Within HSE, CdSiF6 [No. 148] ((10-10)-plane biaxial strain: +1%) is found to have a mean atomic volume of 14 Å³ per atom.
Within rev-vdW-DF2, RbKNaRhH6 [No. 156] is found to have a mean atomic volume of 17 Å³ per atom.
Cu2MgGeSe4 [I-42m] was studied in OFR2, where its mean atomic volume equals 22 Å³ per atom.
Experiment gives unstrained LiNbO2 (P63/mmc) a volume of 9.66 Å³/atom (diffraction). lithium niobite (LiNbO2) (uniaxial strain ∥ [11-20]: -1%) was studied in PET-OMat-S+D3(BJ) (machine-learned potential), where its mean atomic volume equals 9 Å³ per atom.
Ti3Mo2Al [P4/mmm] was studied in HSE, where its mean atomic volume equals 16 Å³ per atom.
Within r²SCAN, Cs2AgCl7 [I4/mmm] is found to have a mean atomic volume of 31 Å³ per atom.
SrZn2F6 [No. 12] ((001)-plane biaxial strain: +1.2%) was studied in r²SCAN, where its mean atomic volume equals 15 Å³ per atom.
Si2SnGe [No. 9] (uniaxial strain ∥ [001]: +1%) was studied in HSE, where its mean atomic volume equals 24 Å³ per atom.
La3Au2Zn [No. 123] was studied in HSE, where its mean atomic volume equals 27 Å³ per atom.
Cu2SiS3 [No. 44] was studied in HSE, where its mean atomic volume equals 18 Å³ per atom.
As measured, unstrained OsB2 (Pmmn) has a volume of 9.18 Å³/atom (diffraction). Within TPSS, orthorhombic osmium diboride [No. 59] ((001)-plane biaxial strain: +2%) is found to have a mean atomic volume of 9 Å³ per atom.
Within MACE-MPA-0 (machine-learned potential), InAuI2 [C2/m] (-0.5% uniaxial strain along [100]) is found to have a mean atomic volume of 42 Å³ per atom.
Cd3MgS2Te2 [R3m] was studied in GGA-PBEsol, where its mean atomic volume equals 29 Å³ per atom.
Within PET-OMat-S (machine-learned potential), CuGePSe [No. 160] is found to have a mean atomic volume of 21 Å³ per atom.
Ba2ZnAl7 [No. 115] was studied in DFT-LDA, where its mean atomic volume equals 22 Å³ per atom.
Measurements on Mg3BN3 (P63/mmc) find a volume of 12.46 Å³/atom (diffraction). hexagonal magnesium boronitride was studied in MACE-MPA-0 (machine-learned potential), where its mean atomic volume equals 13 Å³ per atom.
Within r²SCAN+rVV10, PbCdSn2Se4 [No. 12] ((010)-plane biaxial strain: -1.5%) is found to have a mean atomic volume of 26 Å³ per atom.
When unstrained CaMoO4 (I41/a) is measured, the volume is 12.98 Å³/atom (diffraction). scheelite-type calcium molybdenum oxide (uniaxial strain ∥ [001]: -1%) was studied in DFT-LDA, where its mean atomic volume equals 12 Å³ per atom.
Within HSE, MnGa12 [No. 204] (remark: doubtful) is found to have a mean atomic volume of 18 Å³ per atom.
Within r²SCAN, Mo4Al3Pt [No. 42] is found to have a mean atomic volume of 15 Å³ per atom.
NaAg3TiS4 [No. 215] was studied in LAK, where its mean atomic volume equals 26 Å³ per atom.
Within GGA-PBEsol, strontium orthogermanate [No. 139] ((001)-plane biaxial strain: -1%) is found to have a mean atomic volume of 13 Å³ per atom.
Ag2PbSiS2Se2 [No. 5] was studied in PET-MAD-S 1.6 (machine-learned potential), where its mean atomic volume equals 24 Å³ per atom.
Within vdW-DF2, SrRhGe3 [No. 107] (at 5 gigapascals) is found to have a mean atomic volume of 21 Å³ per atom.